Ca2Ga7Ge (P-4m2) by r2SCAN -> volume 20.2 Å³/atom
magnesium ruthenium iridium boride Mg2RuIr5B2 (P4/mbm, no. 127) by r2SCAN -> volume 13.2 Å³/atom
intermetallic Zn5Al (P4/mmm, no. 123) by r2SCAN -> volume 14.6 Å³/atom
barium calcium iridium oxide BaCa2IrO5 (Immm, no. 71) by r2SCAN -> volume 13.9 Å³/atom
intermetallic CaLa2Ni4In2 (C2/m, no. 12) by r2SCAN -> volume 21.2 Å³/atom
cesium indium plutonium bromide Cs3InPu2Br9 (C2/m, no. 12) by r²SCAN+rVV10 -> volume 41.0 Å³/atom
HgNO3 (P21, no. 4) by r²SCAN+rVV10 -> volume 14.6 Å³/atom; vs observed: volume = 15.12 Å³/atom (diffraction)
Ca6As2N (P21/c, no. 14) by r²SCAN+rVV10 -> volume 26.1 Å³/atom